TiSiC2 (space group P3m1, No. 156) by MACE-MPA-0+D3(BJ) (machine-learned potential) → volume per atom 11.7 Å3/atom
CoIrRuTa (space group Pmmm, No. 47), +1.2% uniaxial deformation along [010] by PBE → volume per atom 14.1 Å3/atom
SnPdNiAu (space group P3m1, No. 156), under biaxial strain of -2% in the (11-20) plane by PBE → volume per atom 18.6 Å3/atom
ordered ZnS0.5Se0.5 (space group P3m1, No. 156) by PBEsol → volume per atom 20.8 Å3/atom
Cu2SrAs2 (space group P-3m1, No. 164), under biaxial strain of -2.4% in the (0001) plane by PBEsol → volume per atom 19.7 Å3/atom
W7Ti (space group Cmmm, No. 65) by PBEsol → volume per atom 15.7 Å3/atom
rock-salt PbSe by LDA → volume per atom 28.2 Å3/atom; vs measured: volume = 28.71 Å³/atom (diffraction)
AlGaIn2Sb4 (space group P3m1, No. 156) by PBE → volume per atom 33.2 Å3/atom